Calculated properties

Crystal & Symmetry & Case & expt. & Theory & Remark & Highest optical phonon frequency at Γ [cm-1] \\
\hline
ZrHfSe₂Te₂ & P2/m & - & - & rVV10 & without LO-TO splitting & 214 \\
MgCu₂SnTe₄ & I4̄ & - & - & PBEsol & without LO-TO splitting & 254 \\
InGaS₂Se & Cm & +2.25% biaxial strain in the (001) plane & - & r2SCAN & without LO-TO splitting & 322 \\
KNaCdSe₂ & I4̄m2 & on the lattice of KNaCdTe2 & - & r2SCAN+D3(BJ) & without LO-TO splitting & 226 \\
Ti₆Mn₃Al₂Tl & Cmmm & on the lattice of Ti6Mn3TlIn2 & - & PET-OMat-S (machine-learned potential) & without LO-TO splitting & 278 \\
ZrAuGe₂ & P4/nmm & - & - & PBEsol & without LO-TO splitting & 219 \\
BaZrAs₂O₈ & P3̄ & - & - & PBEsol & without LO-TO splitting & 944 \\
PtPb2 & Fm-3m & - & - & LDA+SOC & without LO-TO splitting & 109 \\
ZrIrZnIn & F-43m & - & - & PBEsol & without LO-TO splitting & 193 \\
ZnSn₃O₄ & Pmm2 & - & - & LDA & without LO-TO splitting & 562 \\
La₃P₂S & Immm & - & - & r2SCAN & without LO-TO splitting & 262 \\
Zr₂VB₄ & Immm & -2.4% biaxial strain in the (001) plane & - & PET-OMAD-S (machine-learned potential) & without LO-TO splitting & 895 \\
Sr₂Au₂GeSi & P4mm & - & - & PET-OMat-S (machine-learned potential) & without LO-TO splitting & 217 \\
MnAu2Ga & Fm-3m & +2.4% uniaxial strain along [110] & - & HSE06 & without LO-TO splitting & 172 \\
CePdAs & P6₃/mmc & - & - & PBEsol & without LO-TO splitting & 231 \\
Ni2AgCuIn2 & P3m1 & -2% biaxial strain in the (11-20) plane & - & PBEsol & without LO-TO splitting & 231 \\
Ti₃Pd₅ & P4/mmm & +1.5% biaxial strain in the (001) plane & - & r2SCAN & without LO-TO splitting & 260 \\
CuBC4N4 & P-43m & -4.5% uniaxial strain along [001], other dimensions held & - & HSEsol & without LO-TO splitting & 2413 \\
BSi2Sb & I-42d & - & - & SevenNet-0 (machine-learned potential) & without LO-TO splitting & 694 \\
NaGeAs & P6₃mc & - & - & PET-OMAD-S (machine-learned potential) & without LO-TO splitting & 262 \\
CaCu₂Se₂ & P3̄m1 & - & - & r2SCAN & without LO-TO splitting & 217 \\
BaPd₄O₈ & R3̄m & - & - & PET-OMat-S (machine-learned potential) & without LO-TO splitting & 510 \\
MoCr₇ & I4/mmm & +2% biaxial strain in the (001) plane & - & PBEsol & without LO-TO splitting & 332 \\
BaMnAs & P4/nmm & - & - & SevenNet-0 (machine-learned potential) & doubtful: it relaxed to a cell whose proportions differ from the given one's by over 8%; without LO-TO splitting & 156 \\
WRuAl₂ & Ama2 & - & - & PBEsol & without LO-TO splitting & 402 \\
VTi2W3 & P4/mmm & - & - & PBEsol & without LO-TO splitting & 274 \\
Pb2Sn2HgS5 & Cm & +1.5% biaxial strain in the (010) plane, other dimensions held & - & HSE06 & without LO-TO splitting & 341 \\
CaAu₃Si & I4mm & - & - & PBEsol & without LO-TO splitting & 376 \\
Sc₃In₂Al₂N₇ & R3̄m & -1% biaxial strain in the (0001) plane & - & PBEsol & without LO-TO splitting & 703 \\
MoP & P-6m2 & -3% biaxial strain in the (11-20) plane & unstrained MoP (P-6m2): highest zone-centre phonon = 409 cm⁻¹ (single crystal, Raman at room temperature) & PET-OMat-S (machine-learned potential) & without LO-TO splitting & 423 \\
Ta₂Ge & I4/mmm & on the lattice of Ta2Sn & - & SOGGA & without LO-TO splitting & 157 \\
Ag2PbSTe2 & Cmc21 & - & - & r2SCAN & without LO-TO splitting & 230 \\